First-principles data

According to DFT-HSE06, KTiS2 in R3m, no. 160 has a calculated E_g^dir of 1.87 eV. According to DFT-HSE06, BaCuP in I4_1md, no. 109 has a calculated E_g^dir of 0.91 eV and a calculated E_g^SOC of 0.89 eV. At the DFT-HSE06 level, Sr2Pb2Cu3CmO8 in P2/m, no. 10 shows a calculated E_g^dir of 2.17 eV. According to DFT-r2SCAN, LaPtO3 in C2/m has a calculated E_g^dir of 1.19 eV and a calculated E_g^SOC of 1.21 eV. At the DFT-HSE06 level, Na3InCr2O6 in C2/m shows a calculated E_g^dir of 4.82 eV. At the r2SCAN+U level, K2CaCu6O2(AsO4)4 in C2, no. 5 shows a calculated E_g^dir of 1.77 eV. At the DFT-HSE06 level, P2Se in Pm, no. 6 shows a calculated E_g^dir of 1.82 eV and a calculated E_g^SOC of 1.38 eV. According to DFT-HSE06, CaFe2NpO6 in P1, no. 1 has a calculated E_g^dir of 1.75 eV. Measurements on YZnAsO (P4/nmm) find a band gap of 1.9 eV (optical). At the DFT-HSE06 level, YZnAsO in R-3m, no. 166 shows a calculated E_g^dir of 1.55 eV and a calculated E_g^SOC of 1.38 eV. According to DFT-r2SCAN, AgCr5S8 in P2_1/m, no. 11 has a calculated E_g^dir of 0.74 eV. At the DFT-r2SCAN level, Y5O4(TeO3)2Cl3 in C2/m, no. 12 shows a calculated E_g^dir of 4.15 eV and a calculated E_g^SOC of 3.96 eV. According to DFT-HSE06, Li2HgCdF6 in Cm, no. 8 has a calculated E_g^dir of 4.48 eV, a calculated E_g^SOC of 4.35 eV and a calculated lowest direct bandgap including spin-orbit interaction of 4.41 eV.